HSE06+D3 predicts that Zr3O3N2 (Cmcm) has a theoretical energy gap of 4.13 eV. r2SCAN predicts that Cu6CrO8Br (Fm-3m) has an offset of the first spectral maximum above the first inflection of 0.5 eV. r2SCAN gives Ti3PN (Cmcm) a bulk modulus of 202 GPa. r2SCAN predicts that Ba2AgTeO6(123) surface (I4/m) (remark: may be polar) has a surface energy per unit area of 0.94 J/m². r2SCAN predicts that double perovskite Ba2ScSbO6 has a magnetic moment per atom of 0.00 μ_B/atom. r2SCAN predicts that Sc3AlN (Pm-3m) has a ρ_calc of 3.42 g/cm3, an energy above the lowest-energy combination of other phases of -80 meV per atom, an atomisation energy per atom of 5.28 eV atom⁻¹ and a N(EF) of 0.48 per eV per atom. r2SCANh gives CaW2O6 (Pnma) a ρ_calc of 7.52 g/cm3 and an energy above the lowest-energy combination of other phases of 98 meV per atom. r2SCANh gives Au(NO2)(NO3)4 (P2_1/c) a V/N of 12.8 Å³/atom. As measured, Au(NO2)(NO3)4 (P21/c) has a volume of 13.02 Å³/atom (293 K, diffraction). strained cells' levels (r2SCAN, without spin-orbit coupling) gives HfH2S (P-3m1) (temperature: 600, bands: hse06, carriers: electrons, doping: 19) a CBM deformation potential E_def of 2.1 eV. HSE06, with a core hole and no reference predicts that orthorhombic perovskite BaCeO3 (Pnma) has a mean EB(O 1s) from core-hole HSE06 of 525.70 eV. r2SCAN predicts that MgPd6Ga(110) surface (Cmmm) (remark: perhaps lowered by a distortion) has a surface energy per unit area of 1.54 J/m². r2SCAN gives Ba3ZnIn(010) surface (Cmcm) a surface energy per unit area of 0.23 J/m². HSE06 gives CaPb3Se4 (Pm-3m) a theoretical direct gap Eg^dir of 0.72 eV and a theoretical fundamental gap including spin–orbit effects of 0.14 eV. r2SCAN predicts that Ba2GeTe4(100) surface (Ama2) has a surface energy per unit area of 0.36 J/m². HSEsol predicts that Sn2Te5 (C2/m) has a ΔEf of -0.09 eV atom⁻¹. r2SCAN predicts that SiSe (Pmna) has a magnetic moment per atom of 0.00 μ_B/atom.